{"compound": "Ir1 Mn1 Ni1 Ti1", "space_group": "Pmmm", "method": "DFT (r2SCAN)", "remark": "not the ground state", "atomic volume [A^3/atom]": 13.5}
{"compound": "Al1 Nb1 O4", "space_group": "I41md", "method": "DFT (r2SCAN)", "atomic volume [A^3/atom]": 10.3}
{"compound": "B3 N2 P1", "space_group": "I-4m2", "system": "(110) plane strained biaxially by +0.75%", "method": "DFT (r2SCAN)", "atomic volume [A^3/atom]": 7.8}
{"compound": "Mg2GeO4", "space_group": "Fd-3m", "method": "r2SCAN-L", "atomic volume [A^3/atom]": 10.0, "experimental value": "volume 10.01 Å³/atom (diffraction)"}
{"compound": "Al1 Ni4", "space_group": "I4/m", "method": "PET-OMat-S (machine-learned potential)", "atomic volume [A^3/atom]": 11.2}
{"compound": "AlNiP", "space_group": "P4/nmm", "method": "OFR2", "atomic volume [A^3/atom]": 13.1}
{"compound": "SnPbSeTe", "space_group": "Pmm2", "method": "DFT (LDA)", "atomic volume [A^3/atom]": 30.0}
{"compound": "ZrTi2VGe2", "space_group": "P4mm", "method": "PET-OMat-S (machine-learned potential)", "atomic volume [A^3/atom]": 16.8}
{"compound": "Al3InN4", "space_group": "P-43m", "method": "DFT (r2SCAN)", "atomic volume [A^3/atom]": 11.6}
{"compound": "Hf2 N1 Zr1", "space_group": "Cmmm", "method": "MACE-MPA-0 (machine-learned potential)", "atomic volume [A^3/atom]": 17.7}
{"compound": "Al1 Mg2 Rh4 Si1", "space_group": "P4/mmm", "method": "DFT (r2SCAN)", "atomic volume [A^3/atom]": 13.4}
{"compound": "NiAs-type MgSe", "space_group": "P63/mmc", "system": "(0001) plane strained biaxially by +0.75%", "method": "MS0", "atomic volume [A^3/atom]": 20.7}
{"compound": "Co1 Hf4 Si1", "space_group": "I422", "method": "DFT (r2SCAN)", "atomic volume [A^3/atom]": 18.1}
{"compound": "KBr3", "space_group": "P-1", "method": "r2SCAN+SOC", "atomic volume [A^3/atom]": 38.3}
{"compound": "Cu1 Ni1 P2", "space_group": "P-3m1", "method": "hybrid DFT (HSE06)", "atomic volume [A^3/atom]": 13.3}
{"compound": "Al2 In1 N4 Sc1", "space_group": "R-3m", "system": "at 2.5 GPa", "method": "DFT-PBEsol", "atomic volume [A^3/atom]": 10.0}
{"compound": "FeGa2Te4", "space_group": "P-42m", "method": "HISS", "remark": "not the ground state", "atomic volume [A^3/atom]": 30.8}
{"compound": "Ag2 In4 Y1", "space_group": "P4/mmm", "method": "DFT-PBEsol", "atomic volume [A^3/atom]": 22.5}
{"compound": "Zr3NbAl2C2", "space_group": "P3m1", "method": "DFT (r2SCAN)", "atomic volume [A^3/atom]": 16.6}
{"compound": "Ca2 O6 Sn1 Ti1", "space_group": "Fm-3m", "method": "MS2", "atomic volume [A^3/atom]": 12.3}
{"compound": "Br2 Cl2 Cs1 O1 V1", "space_group": "C2", "method": "WC", "atomic volume [A^3/atom]": 30.4}
{"compound": "MgZn3SSe3", "space_group": "P3m1", "method": "optB88-vdW", "atomic volume [A^3/atom]": 23.7}
{"compound": "Ba1 Ca2 O1 P2 Sr1", "space_group": "I4mm", "system": "ε_[001] = +0.5%, uniaxial", "method": "DFT (r2SCAN)", "atomic volume [A^3/atom]": 24.8}
{"compound": "Au1 Ba1 Mg2", "space_group": "R3m", "method": "DFT-PBEsol", "atomic volume [A^3/atom]": 28.9}